Within PET-MAD-S 1.6 (machine-learned potential), cubic Lu4Bi3P in Pm-3m, #221 is found to have a longitudinal speed of sound in a polycrystal of 3.313 km/s, a transverse speed of sound in a polycrystal of 1.922 km/s and an elastic Debye temperature of 211.4 K.

rhombohedral ordered Mg0.5Zn0.5O in R-3m, #166 (+2.4% [0001] uniaxial strain, lateral dimensions fixed) was studied in PBE+D3, where its mean electron effective mass equals 0.25 m_e.

Within PBE+U, EuO in Fm-3m is found to have a largest spin moment on one atom of 6.847 μB. When it is measured, the ordered moment is 6.9 μB (rock salt, for Eu).

Within GFN1-xTB (tight binding), rhombohedral Mo6CaS8 in R-3, #148 (+1.6% [0001] uniaxial strain, lateral dimensions fixed) is found to have a density of states within about 0.4 eV of the Fermi level of 0.562 states/eV per atom, an energy relative to the unstrained cell of 2.636 meV/atom and a uniaxial stress, positive in tension of 2.766 GPa.

Within PBE+D3(BJ), orthorhombic VW2NbS8 in Pmm2, #25 ((010) in-plane biaxial strain of -0.75%) is found to have a lattice constant a of 3.164 Å, a lattice constant b of 11.90 Å, a lattice constant c of 5.490 Å, a density of 6.170 g/cm³, a mean distance to the nearest neighbour of 2.385 Å and a shortest distance from V to its first shell of neighbours of 2.347 Å.

Within PET-OMat-S (machine-learned potential), Y3TaO7 in Cmcm (-1% biaxial strain in the (001) plane) is found to have a volume of 13.3 Å³/atom. In experiments on unstrained Y3TaO7 (C2221), the volume is 13.17 Å³/atom (diffraction).

Within PBE, RuNi2Ge in Fm-3m (on the lattice of RuNi2Cd) is found to have a net magnetic moment of 0.36 μB/atom.

tetragonal LaBiFe2O6 in P4/mmm, #123 was studied in PBE, where its density of states within about 0.2 eV of the Fermi level equals 0.495 states/eV per atom, its spin polarisation near the Fermi level equals -62.62 % and its largest spin moment on one atom equals 2.669 μB.

Within EAM (force field), rhombohedral MoAg in R-3m, #166 is found to have a bulk modulus of 130 GPa.

cubic perovskite RbVF3 was studied in PBE, where its shear modulus (Hill average) equals 34.76 GPa, its Young's modulus (Hill average) equals 89.03 GPa, its largest spin moment on one atom equals 2.546 μB, its Poisson's ratio (Hill average) equals 0.281, its longitudinal speed of sound in a polycrystal equals 5.181 km/s and its transverse speed of sound in a polycrystal equals 2.860 km/s.

Within PET-OMAD-S (machine-learned potential), orthorhombic Rb2TiCl4Br2 in Imm2, #44 is found to have a formation energy of -1.79 eV/atom.

matlockite-type bismuth oxide iodide ((001) in-plane biaxial strain of +0.8%) was studied in PBE+D3(BJ) (remark: without LO-TO splitting), where its highest zone-center phonon frequency equals 421 cm-1.